As measured, MoSe2 (P63/mmc) has a C33 of 54.9 GPa (femtosecond pump-probe), a C44 of 18.8 GPa (single crystal, micro-Brillouin light scattering) and a C66 of 71 GPa (single crystal, micro-Brillouin light scattering). 2H-MoSe2 was studied in optB86b-vdW, where its elastic constant C33 equals 46.9 GPa, its elastic constant C44 equals 16.0 GPa and its elastic constant C66 equals 67.6 GPa.
Within LDA, YCrO4 (I4_1/amd) is found to have an elastic constant C33 of 334 GPa, an elastic constant C44 of 47.1 GPa and an elastic constant C66 of 13.8 GPa.
In experiments on Ca3Cr2Si3O12 (Ia-3d), the C44 is 84 GPa (uvarovite, garnet, single crystal, 298 K). Ca3Cr2Si3O12 garnet was studied in r²SCAN+D3, where its elastic constant C33 equals 318 GPa, its elastic constant C44 equals 87.3 GPa and its elastic constant C66 equals 87.3 GPa.
Within rVV10, MnSiO3 clinopyroxene is found to have an elastic constant C33 of 233 GPa, an elastic constant C44 of 51.4 GPa and an elastic constant C66 of 38.2 GPa.
In the lab, FeSi (P213) shows a C44 of 125.2 GPa (single crystal, 300 K). naquite (FeSi) was studied in r²SCAN, where its elastic constant C33 equals 371 GPa, its elastic constant C44 equals 140 GPa and its elastic constant C66 equals 140 GPa.
Experimentally, KMnF3 (Pm-3m) has a C44 of 27.27 GPa (perovskite, 293 K, sound velocity). Within r²SCAN+D3, cubic perovskite KMnF3 (Pm-3m) is found to have an elastic constant C33 of 130 GPa, an elastic constant C44 of 25.2 GPa and an elastic constant C66 of 25.2 GPa.
Within LDA, GdFe3(BO3)4 (R32) is found to have an elastic constant C33 of 209 GPa, an elastic constant C44 of 42.1 GPa and an elastic constant C66 of 57.8 GPa.
Within RPBE, hcp Tc (P6_3/mmc) is found to have an elastic constant C33 of 524 GPa, an elastic constant C44 of 114 GPa and an elastic constant C66 of 122 GPa.
In the lab, YbAs (Fm-3m) shows a C44 of 47 GPa (NaCl structure, single crystal, Brillouin scattering). YbAs (Fm-3m) was studied in rVV10, where its elastic constant C33 equals 146 GPa, its elastic constant C44 equals 17.5 GPa and its elastic constant C66 equals 17.5 GPa.
Within LDA, C15 YAl2 is found to have an elastic constant C33 of 190 GPa, an elastic constant C44 of 61.8 GPa and an elastic constant C66 of 61.8 GPa.
Within vdW-DF2, wolframite InTaO4 (P2/c) is found to have an elastic constant C33 of 265 GPa, an elastic constant C44 of 72.0 GPa and an elastic constant C66 of 56.6 GPa.
When TlInSe2 (I4/mcm) is measured, the C33 is 83.54 GPa (single crystal, ultrasonic pulse-echo overlap), the C44 is 11.88 GPa (single crystal, ultrasonic pulse-echo overlap) and the C66 is 11.24 GPa (single crystal, ultrasonic pulse-echo overlap). Within BEEF-vdW, tetragonal TlInSe2 (I4/mcm) is found to have an elastic constant C33 of 66.3 GPa, an elastic constant C44 of 9.1 GPa and an elastic constant C66 of 8.6 GPa.